DFT (PBEsol) run on BaCaHf2O6 (Imm2) finished: mean electron mass = 0.80 m_e
PET-OMat-S (machine-learned potential) run on HfTiGe (Ima2) finished: energy of formation = -0.58 eV/atom
r2SCAN meta-GGA run on AgGaGeO4 (I-4, #82) finished: computed band gap = 1.62 eV
r2SCAN meta-GGA run on ordered Mg0.5Zn0.5Se0.5Te0.5 (R3m, #160) finished: energy of formation = -0.99 eV/atom
DFT-LDA run on Ca2CuAl7 (P4mm, #99) finished: volume = 18.8 Å³/atom
DFT (PBEsol) run on BaSr2Ga4O9 (R32, #155), lattice parameters set to BaSr2In4O9 values finished: mean distance to the nearest neighbour = 2.210 Å, mean distance from the Ga site to its 6 nearest neighbours = 2.136 Å
HISS+SOC run on Pb4SSe2Te (P2/m), -1.6% biaxial strain in the (001) plane finished: volume = 28.9 Å³/atom
DFT (PBEsol) run on ordered Sc0.5Ga0.25Al0.25N (P4/mmm, #123), at 5 gigapascals finished: volume = 9.9 Å³/atom
SCAN run on BaAg2SiSe4 (I-42m, #121) finished: computed smallest direct gap = 1.463 eV
r2SCAN meta-GGA run on Ti2PdN (P6_3/mmc, #194) finished: lattice constant a = 2.966 Å, lattice constant c = 13.31 Å, density = 7.083 g/cm³, mean distance to the nearest neighbour = 2.245 Å
r2SCAN meta-GGA run on ScRhPtAu (Pmmm, #47) finished: density of states within about 0.2 eV of the Fermi level = 0.747 states/eV per atom, mean Fermi velocity = 3.506 10⁵ m/s, Drude plasma energy (mean over directions) = 4.338 eV, resistivity times mean free path, ρλ (mean over directions) = 11.28 10⁻¹⁶ Ω m²
EAM (force field) run on Na (Im-3m, #229), (111) plane strained biaxially by -1.5% finished: volume = 38.6 Å³/atom; vs lab value: unstrained Na (Im-3m): volume = 37.71 Å³/atom (5 K, diffraction)
MACE-MPA-0 (machine-learned potential) run on TiS2 (Pca2_1, #29) finished: lowest optical phonon at the zone centre (negative if imaginary) = 98.69 cm⁻¹
PET-OMat-S (machine-learned potential) run on CoTe5 (P2/m, #10) (remark: doubtful; without LO-TO splitting) finished: top optical phonon = 218 cm-1
DFT-LDA run on RuCu8 (I4/mmm) finished: density of states within about 0.2 eV of the Fermi level = 0.686 states/eV per atom
PET-OMat-S (machine-learned potential) run on ScTiCo2 (Cmmm, #65) finished: volume = 14.2 Å³/atom
DFT (PBEsol) run on γ-Sr2GeSe4, -2.25% biaxial strain in (001), no Poisson relaxation finished: static permittivity = 12.1
DD-RSH-CAM run on IBr3 (P-1, #2), at 2 gigapascals finished: computed band gap = 2.17 eV
rev-vdW-DF2 run on ScZn2Sb (I4/mmm) (remark: doubtful: it includes the strain energy of another functional's geometry) finished: energy of formation = -0.28 eV/atom
DFT-LDA run on BaTiF6 (Fm-3m, #225) (remark: without LO-TO splitting) finished: top optical phonon = 648 cm-1
HISS+SOC run on MgGa3 (Pm-3m, #221) finished: computed band gap = 0.00 eV
DFT (PBEsol) run on Pt2HfGe2 (I4/mmm) finished: energy of formation = -0.43 eV/atom
MS2 run on ordered In0.5Al0.5Sb (Pmm2, #25) finished: computed band gap = 0.85 eV
DFT (PBEsol) run on Au2HgGeS2Se2 (C2, #5) (remark: doubtful) finished: mean electronic relative permittivity = 10.56, long-wavelength refractive index (mean over directions) = 3.249